Computed values

compound, symmetry, system, theory, average volume per atom [Å3/atom], experiment
CuInS₂, P3m1, -, HSE, 20, CuInS2 (I-42d): volume 21.22 Å³/atom (diffraction)
Heusler ScCu₂In, Fm3̄m, "biaxial ε∥ = +1%, (001) plane", DFT-LDA, 15, unstrained ScCu2In (Fm-3m): volume 16.09 Å³/atom (diffraction)
NaAuBaTeSe, P2, -1.6% uniaxial strain parallel to [010], GGA-PBEsol, 32, -
Sn2Bi2Te5, Cm, -, GGA-PBEsol, 34, -
CsKPdH₂, I4mm, -, r²SCAN, 25, -
Ca₂IrPtZn, Cm, -, r²SCAN, 20, -
CrPt₅, P4/mmm, -, MACE-MPA-0 (machine-learned potential), 15, -
Ta₄AlW₅, P4/mmm, "biaxial ε∥ = +1%, (001) plane", HSE, 17, -
CaCo₂Si₂, I4/mmm, "biaxial ε∥ = +2.4%, (001) plane", HSE, 15, -
V₂S₃, R3̄c, external pressure of 6 GPa, HISS, 14, -
HfIr₂Cu, P4/mmm, -, HSE, 15, -
NaSr₂O₆I, R3̄, -, SevenNet-l3i5+D3(BJ) (machine-learned potential), 14, -
ordered CuIn₀.₅Al₀.₅Se₀.₅S₁.₅, P1, -, HSE, 21, -
FrRbAg2Se2, C2/m, -, GGA-PBEsol, 30, -
SrPtAl₃, I4mm, -, TPSS, 21, -
ScZr₃, P6̄m2, -, GGA-PBEsol, 23, -
Pd₇In, I4/mmm, -, r²SCAN, 15, -
ordered SnS₀.₅Se₀.₂₅Te₀.₂₅, P4mm, -, LAK, 31, -
Be5ZnO6, P31m, -, GGA-PBEsol, 8, -
Ca₂ZnO₃, C2/m, -, HSE, 12, -
TiMo₃Si₂C₆, P3m1, +1.5% uniaxial strain parallel to [0001], MACE-MPA-0 (machine-learned potential), 12, -
VTaCSe₂, P3m1, "biaxial ε∥ = -0.75%, (112̄0) plane", r2SCAN+D3(BJ), 16, -
Dy2O2Se, P-3m1, -, GGA-PBEsol, 17, -
NaScOsH₆, F4̄3m, external pressure of 8 GPa, HSE, 8, -
TaRuAgNi, Pmmm, -, BEEF-vdW, 15, -
NbSi, Fm-3m, -, GGA-PBEsol, 17, -
Pd₂Si₃, P6₃/mmc, +1.2% uniaxial strain parallel to [0001], PET-OMat-S (machine-learned potential), 16, -
MgYAu₂Cd₂, P3̄m1, "biaxial ε∥ = +1.5%, (0001) plane", r2SCAN+rVV10, 21, -
ordered MoS₀.₅SeTe₀.₅, Pm, "biaxial ε∥ = +2%, (001) plane", r2SCAN+D3(BJ), 22, -
YLuGa₂Te₆, Cm, -, HSE06+D3(BJ), 32, -
chalcopyrite CuGaSe2, I-42d, -0.8% uniaxial strain along [100], r2SCAN+D3(BJ)-ATM, 22, "unstrained CuGaSe2 (I-42d): volume 21.76 Å³/atom (293 K, diffraction)"
ordered TiTa₀.₅Nb₁.₅, Cmmm, -, TM, 17, -